First-principles data

LDA+U run on Bi1 Na1 O6 Pb2 in #12 finished: calculated band gap = 0.62 eV
DD-RSH-CAM run on K3 Mn1 O4 in #121 finished: calculated band gap = 6.47 eV
DSH run on C3 Cl1 N1 in #11, external pressure of 3 GPa finished: calculated band gap = 5.82 eV
PBEsol+DMFT run on Al1 Pt1 V6 in #200 finished: calculated band gap = 0.00 eV
r2SCAN run on ScBi3Fe2O9 in C2/m finished: calculated band gap = 0.00 eV
LDA run on Y3Si5N9O in Pbcm finished: calculated band gap = 2.37 eV [measured: band gap = 4.0 eV (powder)]
PBEsol run on Pt1 Zn8 in #139, biaxially strained by +1% in the (001) plane finished: calculated band gap = 0.00 eV
DD-PBE0 run on Ge1 Mg1 N4 Sc2 in #121, -1.5% strain applied along the [100] axis finished: calculated band gap = 4.01 eV
evGW@r2SCAN run on Al1 Hg1 Sc1 Se2 Te2 in #5 finished: calculated band gap = 2.19 eV
HSE06 run on Ca1 F1 H1 in #59 finished: calculated band gap = 3.82 eV
HSEsol run on Fe4 Ga1 Pt4 in #139 finished: calculated band gap = 0.00 eV
HSE06 run on monoclinic ZnWO4, +2% (010) biaxial strain, out-of-plane dimension fixed finished: calculated band gap = 4.46 eV
LDA run on Bi2 Cs1 in #227 finished: calculated band gap = 0.00 eV [measured: band gap = 0 eV (a metal, no gap)]
HSE06@PBE run on C1 Si1 in #166 finished: calculated band gap = 1.33 eV [measured: C1 Si1 (α (hexagonal), P63mc): band gap = 3.0 eV]
RS-DDH run on Ba1 Pb2 Se4 Sr1 in #10 finished: calculated band gap = 2.12 eV
M11 run on Sr2TaNO3 in Immm, at 6 GPa finished: calculated band gap = 7.03 eV
HSE06 run on Hf4BC3 in Pm-3m finished: calculated band gap = 0.00 eV
HSE06 run on F6 Ge1 Li2 in #150 finished: calculated band gap = 9.09 eV
PBEsol+DMFT run on Fe1 Ni4 Pt2 in #12 finished: calculated band gap = 0.00 eV
HSE06+D3(BJ) run on C2 O6 P2 Te2 in #15, external pressure of 6 GPa finished: calculated band gap = 0.00 eV
OFR2 run on ZrPd2PtSi4 in Pm finished: calculated band gap = 0.00 eV
mBEEF run on CsCl-type InTe finished: calculated band gap = 0.00 eV [measured: InTe (tetragonal TlSe-type, I4/mcm): band gap = 0.4 eV (77 K, scanning tunnelling spectroscopy)]
MS1 run on Bi4Ti3O12 in I4/mmm finished: calculated band gap = 1.87 eV [measured: Bi4Ti3O12 (phase not stated): band gap = 3.1 eV]
HSE06 run on Al2 As3 Ga2 P1 in #156 finished: calculated band gap = 1.91 eV
PBEsol+DMFT run on Mg2 Mn1 N3 in #2, uniaxial ε_[001] = -3%, ε_⊥ = 0 finished: calculated band gap = 0.00 eV
HSE06 run on S2 W1, sheet, +0.5% in-plane biaxial strain finished: calculated band gap = 2.15 eV
LDA run on BeSc2SiN4 in I-42m, on the lattice of BeAl2SiN4 finished: calculated band gap = 0.65 eV
HSE06 run on Cd2Al3 in P-3m1 finished: calculated band gap = 0.00 eV
AM05 run on hexagonal WO3 in #191, applied [1-100]–[0001] shear of +2.25% finished: calculated band gap = 0.45 eV [measured: WO3 (P6/mmm): band gap = 2.81 eV (nanostructure, UV-vis diffuse reflectance)]
LDA run on Pb2Si3O8 in C2/m finished: calculated band gap = 3.04 eV
B1WC run on NaSnBr3 in P1 finished: calculated band gap = 2.92 eV
DD-RSH-CAM run on Al2PAs in P-4m2 finished: calculated band gap = 2.00 eV